DFT results

triclinic MnNaO2 (P-1) (-3% biaxial strain in the (001) plane) was studied in PBE, where its highest spin moment of any atom equals 3.395 Bohr magnetons. In the lab, unstrained MnNaO2 (P-1) shows an ordered moment of 2.92 μB (for Mn, neutron powder diffraction).
rhombohedral Mn2Sb3V3O14 (R-3m) was studied in r2SCAN, where its highest spin moment of any atom equals 4.490 Bohr magnetons.
tetragonal CrN (I4/mmm) was studied in LAK, where its highest spin moment of any atom equals 2.707 Bohr magnetons. In the lab, CrN (phase not stated) shows an ordered moment of 2.4 μB (for Cr, 77 K).
Within LDA, an atomically thin sheet of VSe2 is found to have a highest spin moment of any atom of 0.640 Bohr magnetons.